Calculated properties

Task: estimate the r2SCAN+rVV10 result for a Cu-on-Mn substitution in MnFeSi2 [Fm-3m, #225] (1 of 8 replaced).
Answer: density of states within about 0.4 eV of the Fermi energy 0.549 states/eV per atom

Task: estimate the rVV10 result for a W-on-Hf substitution in HfTe3 [P21/m, #11] (1 of 8 replaced).
Answer: density of states within about 0.4 eV of the Fermi energy 0.332 states/eV per atom

Q: What does DFT-PBEsol give for a neutral Au-on-Zn antisite (11-fold site) in Au2Zn3Sn2 [P63/mmc] (42-atom cell)?
A: The density of states within about 0.4 eV of the Fermi energy is 0.322 states/eV per atom.

Q: What does DFT-r2SCAN give for a Pt-on-Au substitution in Zr2AuAg [I4/mmm, #139] (1 of 8 replaced)?
A: The density of states within about 0.4 eV of the Fermi energy is 0.940 states/eV per atom.

Task: estimate the DFT-PBEsol result for Y5PtS4 [I4/mmm, #139].
Answer: density of states within about 0.4 eV of the Fermi energy 0.506 states/eV per atom

Q: What does r2SCAN+SOC give for a neutral Au vacancy in La2Au2Al [P4/mbm] (30-atom cell)?
A: The density of states within about 0.4 eV of the Fermi energy is 0.701 states/eV per atom.

Q: What does rMS-RPBEl give for corundum-type Ti2O3?
A: The density of states within about 0.4 eV of the Fermi energy is 0.520 states/eV per atom.

Task: estimate the DFT-HSE06 result for Ni6InGaN [F-43m, #216].
Answer: density of states within about 0.4 eV of the Fermi energy 0.326 states/eV per atom

Task: estimate the DFT-HSE06 result for Rh substituting for Sn in alpha-Sn [Fd-3m] (1 in 32).
Answer: density of states within about 0.4 eV of the Fermi energy 0.191 states/eV per atom

Task: estimate the r2SCAN+SOC result for C substituting for N in Ti3Ga2N [P4132] (1 in 4).
Answer: density of states within about 0.4 eV of the Fermi energy 0.729 states/eV per atom

Task: estimate the DFT-r2SCAN result for a neutral Mn vacancy in V3Mn [Pm-3n, #223] (32 atoms per supercell).
Answer: density of states within about 0.4 eV of the Fermi energy 1.022 states/eV per atom

Task: estimate the DFT (LDA) result for Pb substituting for Ag (site 2 of 3) in Ag5Cu3 [P4/mmm] (1 in 20) (remark: doubtful).
Answer: density of states within about 0.4 eV of the Fermi energy 0.308 states/eV per atom

Task: estimate the DFT-PBEsol result for a Te-on-Se substitution (next to 1 Ca and 5 La) in CaLa4Se5 [I4/m, #87] (1 of 15 replaced).
Answer: density of states within about 0.4 eV of the Fermi energy 0.518 states/eV per atom

Q: What does optB88-vdW give for a Bi-on-Hf substitution (next to 6 Se) in Hf2SnSe4Te2 [P3m1, #156] (1 of 8 replaced)?
A: The density of states within about 0.4 eV of the Fermi energy is 0.294 states/eV per atom.

Q: What does TM give for Zr4AsSe3S2 [C2/m, #12]?
A: The density of states within about 0.4 eV of the Fermi energy is 0.396 states/eV per atom.

Q: What does DFT-PBEsol give for TaW3MoN5 [P3m1]?
A: The density of states within about 0.4 eV of the Fermi energy is 0.447 states/eV per atom.

Q: What does DFT-r2SCAN give for a Lu-on-Sc substitution in ScNi2Ag [P4/mmm, #123] (with 12.5% lutetium) (remark: doubtful: differences from other cells or methods may come from unequal k-meshes, smearings or other settings)?
A: The density of states within about 0.4 eV of the Fermi energy is 0.396 states/eV per atom.

Measurements on Cr2Se3 (R-3) find an ordered moment of 2.6 μB (for Cr, 6.5 K, quoted from the magnetic structure study of Adachi et al.).
Task: estimate the DFT-r2SCAN result for Cr2Se3 [P-31c].
Answer: density of states within about 0.4 eV of the Fermi energy 0.153 states/eV per atom and largest on-site spin moment 3.153 μB

Task: estimate the DFT-r2SCAN result for a neutral Nb vacancy (next to 12 Mn, 3 Nb and 1 Si) in Nb3Mn8Si [P3m1] (36-atom cell) (remark: doubtful).
Answer: density of states within about 0.4 eV of the Fermi energy 0.906 states/eV per atom, spin polarization ratio near the Fermi energy -8.92 %, net magnetic moment of the simulation cell (spin only) 22.18 μB and largest on-site spin moment 2.824 μB

Q: What does rev-vdW-DF2 give for Ti2RuAu [P4/mmm, #123]?
A: The density of states within about 0.4 eV of the Fermi energy is 0.982 states/eV per atom.

Q: What does optPBE-vdW give for a N-on-S substitution (site 2 of 2) in BaHf4S8 [R-3m, #166] (1 of 16 replaced)?
A: The density of states within about 0.4 eV of the Fermi energy is 0.303 states/eV per atom.

Q: What does DFT-PBEsol give for a Bi-on-As substitution (site 1 of 2) in Ca8As5Se [I-4, #82] (1 of 10 replaced)?
A: The density of states within about 0.4 eV of the Fermi energy is 0.413 states/eV per atom.

Task: estimate the DFT-PBEsol result for a Sn-on-W substitution in WGe2 [I4/mmm, #139] (1 of 9 replaced).
Answer: density of states within about 0.4 eV of the Fermi energy 0.316 states/eV per atom

Task: estimate the DFT-PBEsol result for neutral antisite Ir on the Sc sublattice (next to 4 Al, 4 Ir and 6 Sc) in Sc4IrAl3 [Pmmm, #47] (32 atoms per supercell).
Answer: density of states within about 0.4 eV of the Fermi energy 0.463 states/eV per atom

Q: What does DFT-r2SCAN give for a neutral Bi vacancy in BiSb2Te4 [R-3m] (28-atom cell)?
A: The density of states within about 0.4 eV of the Fermi energy is 0.229 states/eV per atom.

Task: estimate the DFT-HSE06 result for a Sb-on-Ga substitution in Ta2GaC MAX phase (1 of 8 replaced).
Answer: density of states within about 0.4 eV of the Fermi energy 0.312 states/eV per atom

Q: What does DFT-PBEsol give for a neutral Ni vacancy in Sc2Ni3Si [P63/mmc, #194] (36 atoms per supercell)?
A: The density of states within about 0.4 eV of the Fermi energy is 0.642 states/eV per atom.

Task: estimate the optPBE-vdW result for NaPdTl2F6 [I4/mmm].
Answer: density of states within about 0.4 eV of the Fermi energy 0.314 states/eV per atom

Q: What does WC give for Hf4CN3 [C2/m, #12]?
A: The density of states within about 0.4 eV of the Fermi energy is 0.261 states/eV per atom.

Task: estimate the DFT-r2SCAN result for a neutral Ni vacancy in Rb4NiO4 [C2/m, #12] (36 atoms per supercell).
Answer: density of states within about 0.4 eV of the Fermi energy 0.410 states/eV per atom, spin polarization ratio near the Fermi energy -42.66 %, net magnetic moment of the simulation cell (spin only) 4.546 μB and largest on-site spin moment 1.058 μB

Q: What does HISS give for La2BiTe [I41/amd]?
A: The density of states within about 0.4 eV of the Fermi energy is 0.381 states/eV per atom.

Task: estimate the DFT-r2SCAN result for Mg4Pd5Sn6 [Cm, #8].
Answer: density of states within about 0.4 eV of the Fermi energy 0.378 states/eV per atom